Calculated properties

Compound & Symmetry & Case & Method & Remark & Result & experiment \\
\hline
tetragonal Li22PdTe12 & P-4m2 & - & r2SCAN & - & bulk elastic modulus 28 GPa & - \\
hexagonal Cu3MnRh4O9 & P-6m2 & - & r²SCAN+U & the magnetic order is undecided & maximum local magnetic moment 3.00 μB; μ_0M 0.00 T & - \\
anti-K2NiF4-type Ca4P2O & - & - & r2SCAN & - & shear modulus 49 GPa; Young's modulus of elasticity 117 GPa & - \\
monoclinic AuGa3O6 & P21/m & - & r2SCAN & - & formation enthalpy -1.48 eV atom⁻¹ & - \\
Y2Mg2O5 & P-3m1 & - & r2SCAN & - & volume per atom 12.5 Å3/atom & - \\
tetragonal Ba4Au2BiSb (201) & P4/mmm & - & r²SCAN+rVV10 & - & specific surface energy 0.61 J/m² & - \\
orthorhombic LiTaO3 & Pnma & - & an optimally tuned hybrid (PBE-based, with a spin-orbit correction) & - & calculated E_g^dir − E_g (optimally tuned hybrid) 0.00 eV & - \\
cubic ScTaCo6 & Fm-3m & double counting: fixed, bands: pbesol, kelvin: 600 & PBEsol+DMFT at 600 K with a fixed double counting & - & relative DMFT spectral weight of the magnetic ions at the poorer gap edge (taken as 0 for no gap or a gap set by a wide band) 0.00 % & - \\
orthorhombic Ni9Ge (010) & Cmmm & - & r2SCAN & - & specific surface energy 2.02 J/m² & - \\
ScFe2GeC & Cmcm & - & r2SCAN & - & formation enthalpy -0.31 eV atom⁻¹ & - \\
Mn4Co & R-3m & - & r2SCAN & - & shear modulus 48 GPa; Young's modulus of elasticity 123 GPa & - \\
tetragonal SrAu5Al2As & I4mm & - & r2SCAN & - & formation enthalpy -0.47 eV atom⁻¹ & - \\
hexagonal Hf2GeO2 & P63/mmc & - & r2SCAN & - & formation enthalpy -2.33 eV atom⁻¹ & - \\
rhombohedral MgZn3S4 & R-3m & - & HSE06 & - & calculated band gap 1.37 eV & Zn0.75Mg0.25S (alloy, P63mc): band gap 3.95 eV (film, 300 K, optical transmission) \\
monoclinic RbInGeCl6 & P21/c & - & r2SCAN & - & formation enthalpy -1.44 eV atom⁻¹ & - \\
gamma-LiFeO2 & - & - & r²SCAN+U & - & mass density 4.40 g/cc; energy above the lowest-energy combination of other phases -60 meV per atom & LiFeO2 (cubic, Fm-3m): density 4.368 g/cm³ (single crystal) \\
orthorhombic V3Pd5Cu & Imm2 & - & r2SCAN & - & maximum local magnetic moment 1.60 μB; μ_0M 0.00 T; Fermi-level spin polarization magnitude 0.00 % & - \\
triclinic CuMn3F8 (-111) & P1 & - & r²SCAN+U & - & specific surface energy 0.52 J/m² & - \\
triclinic Ti2TaN2 & P-1 & - & r2SCAN & - & mass density 8.82 g/cc; energy above the lowest-energy combination of other phases 11 meV per atom; cohesive energy per atom 6.94 eV atom⁻¹; DOS(E_F) 0.40 per eV per atom & - \\
tetragonal CuRuO5 & I4/mmm & - & r²SCAN+rVV10 & - & mass density 4.12 g/cc; energy above the lowest-energy combination of other phases 377 meV per atom; cohesive energy per atom 4.01 eV atom⁻¹ & - \\
rhombohedral Ag2AlIO6 & R3 & - & HSE06 & - & calculated band gap 2.02 eV & - \\
tetragonal CoVWN4 & I-4 & - & r2SCAN & - & formation enthalpy -0.38 eV atom⁻¹ & - \\
triclinic Mg3Co9Si16O39(CN)F9 & P1 & - & r²SCAN+U+rVV10 & - & shear modulus 21 GPa; Young's modulus of elasticity 53 GPa & - \\
tetragonal Y2MgS4 (112) & I-4m2 & - & r²SCAN+rVV10 & - & specific surface energy 0.88 J/m² & - \\